Calculated properties

RbGaH₂ (Pnma) / DFT-HSE06 / mean atomic volume: 20.5 Å^3/atom [experiment: volume 19.94 Å³/atom (298 K, diffraction)]
V₃AlN (Pm3̄m) / DFT-r2SCAN / E_form: -0.70 eV per atom
Cu2ZnSiS4 (Pmn21) / an optimally tuned hybrid with spin-orbit coupling / calculated energy gap: 2.98 eV [experiment: band gap 2.97 eV (wurtz-stannite, 300 K, indirect)]
KSmF₄ (Pnma) / r2SCAN0 (remark: 4f moments left out) / magnetization M: 0.00 μB/atom
TaNb₄MoPt₂ (P4̄m2) / r2SCAN+rVV10 / E_form: -0.42 eV per atom
cadmium phosphorus triselenide (Cd₂P₂Se₆) (P3̄1c) / r2SCAN+rVV10 / energy release (−ΔE) on reactive uptake of O₂: 5.74 eV per molecule / O₂ uptake by weight in the first reaction step: 12.6 %
La₂Mo₅N₉ (P4/mmm) / DFT-r2SCAN / ρ_calc: 7.45 g/cc / crystal binding energy relative to isolated atoms: 5.77 eV per atom / density of states at the Fermi energy: 0.29 per eV per atom
NiPd₃Zn (Cmmm) / DFT-r2SCAN (remark: the magnetic order is undecided) / magnetization M: 0.28 μB/atom